Computed values

PbSn in R-3m, rhombohedral
functional: PBEsol
average volume per atom: 38.1 Å3/atom

ScRhNiLi in F-43m, on the lattice of ScRhNiZn
functional: PET-OMat-S (machine-learned potential)
lowest q = 0 optical phonon frequency ν_opt (minus sign if imaginary): 137.5 1/cm

MgHgTe2 in P3m1, trigonal
functional: PBEsol
remark: doubtful: the gap is so narrow that the bands may be inverted
electron effective mass: 0.04 mₑ

YAuSe2 in R-3m, rhombohedral
functional: LDA
electron effective mass: 0.27 mₑ

HfTi3N4 in Pm-3m, cubic
functional: HSE06
mean density of states in a window of roughly ±0.2 eV centred on E_F: 0.301 states/eV per atom

europium oxide chloride in R-3m, rhombohedral
functional: PBEsol
mean density of states in a window of roughly ±0.2 eV centred on E_F: 1.875 states/eV per atom
spin polarisation in the vicinity of the Fermi level: 100 %
largest on-site spin moment: 6.067 Bohr magnetons

Sr2Ag2PAs in P-6m2, at 3 GPa
functional: r2SCAN0
calculated min. direct gap: 1.767 eV

TaNbC2 in Pmmn, orthorhombic
functional: PBEsol
average volume per atom: 11.0 Å3/atom

YAgZrS4 in Imma, orthorhombic
functional: PBEsol
remark: without LO-TO splitting
top zone-centre optical mode: 345 1/cm

NaYAs2O7 in C2, monoclinic, +2% [100] uniaxial strain, lateral dimensions fixed
functional: r2SCAN+D3(BJ)-ATM
calculated min. direct gap: 4.598 eV

Sc3FeRh2 in P4/mmm
functional: PBEsol+SOC
total magnetic moment per atom: 0.03 μB per atom

HfCuIn in P63mc, hexagonal
functional: PBEsol
remark: without LO-TO splitting
top zone-centre optical mode: 219 1/cm

TiWAl in P63/mmc, hexagonal
functional: SCAN+rVV10
mean density of states in a window of roughly ±0.2 eV centred on E_F: 0.503 states/eV per atom

KBa2SbO5 in Immm, orthorhombic, using the KBa2BiO5 cell parameters
functional: PBEsol
calculated electronic band gap: 2.21 eV

plumbic chloride in C2/c, monoclinic
functional: r2SCAN+D3(BJ)
remark: without LO-TO splitting
top zone-centre optical mode: 338 1/cm

MgS in R3m
functional: AM05
calculated min. direct gap: 3.434 eV

Mg3PCl3 in Pm-3m, cubic
functional: PBEsol
remark: without LO-TO splitting
top zone-centre optical mode: 334 1/cm

BeCd2Se3 in P3m1
functional: GLLB-SC
electron effective mass: 0.14 mₑ

Hg2Cd3S2Te3 in Imm2, orthorhombic, using the Hg2Zn3S2Te3 cell parameters
functional: PBEsol
calculated electronic band gap: 0.00 eV

MgHfF6 in R-3, rhombohedral
functional: PBEsol
mass per unit volume: 4.162 g/cm3
mean nearest-neighbor separation: 1.988 Å
a: 5.632 Å
unit-cell parameter c: 13.80 Å
avg. NN distance at the Hf site (6 neighbors): 1.998 Å

Cd5S3Te2 in I-4m2, tetragonal
functional: PET-OMAD-S+D3(BJ) (machine-learned potential)
B_0: 56 GPa

NbNi2Cu in P4/mmm, tetragonal, using the NbIr2Cu cell parameters
functional: PBEsol
remark: without LO-TO splitting
top zone-centre optical mode: 159 1/cm

Zn2Hg2SeTe3 in P3m1, trigonal, biaxially strained by -2.4% in the (10-10) plane
functional: Stillinger-Weber (force field)
average volume per atom: 28.8 Å3/atom

Ta2VFe2Co in C2/m, monoclinic
functional: r2SCAN+rVV10
remark: doubtful
total magnetic moment per atom: 0.84 μB per atom

ScAl2N3 in P-6m2, hexagonal, +0.75% uniaxial strain parallel to [1-100]
functional: PBEsol
average volume per atom: 11.0 Å3/atom

NiRhPt4Al6 in I4/mmm, tetragonal
functional: r2SCAN
lowest q = 0 optical phonon frequency ν_opt (minus sign if imaginary): 51.60 1/cm

Ti2Ni3Al in P4/mmm
functional: PBEsol
mass per unit volume: 6.522 g/cm3
mean nearest-neighbor separation: 2.535 Å
a: 2.904 Å
unit-cell parameter c: 9.021 Å
avg. NN distance at the Ni site (8 neighbors): 2.545 Å

MgBeZn4Se6 in P3m1, trigonal
functional: PET-OMat-S (machine-learned potential)
lowest q = 0 optical phonon frequency ν_opt (minus sign if imaginary): 31.17 1/cm
direction-averaged lattice contribution to the thermal conductivity at 300 K: 9.110 W/(m·K)
in-plane (⊥ c) lattice thermal conductivity at 300 K: 9.706 W/(m·K)
c-axis component of the lattice thermal conductivity tensor at 300 K: 7.917 W/(m·K)
average κ_L at 300 K (isotopically pure): 9.462 W/(m·K)

Cu2InAlTe4 in I-4, tetragonal
functional: PET-OMat-S+D3(BJ) (machine-learned potential)
remark: without LO-TO splitting
top zone-centre optical mode: 305 1/cm

Ba4Sb2O in I4mm, tetragonal
functional: r2SCAN
average volume per atom: 36.7 Å3/atom
expt.: Ba4Sb2O (I4/mmm): volume 33.55 Å³/atom (diffraction)

K2NaTaO8 in I-42m
functional: AM05
elastic tensor component C11: 88.78 GPa
elastic tensor component C12: 17.67 GPa
elastic tensor component C13: 20.87 GPa
elastic tensor component C33: 38.29 GPa
elastic tensor component C44: 7.33 GPa

Y2Zn2AsSbO2 in P4mm, tetragonal
functional: r2SCAN
remark: doubtful
direction-averaged lattice contribution to the thermal conductivity at 300 K: 3.551 W/(m·K)
c-axis component of the lattice thermal conductivity tensor at 300 K: 2.074 W/(m·K)
average κ_L at 300 K (isotopically pure): 3.564 W/(m·K)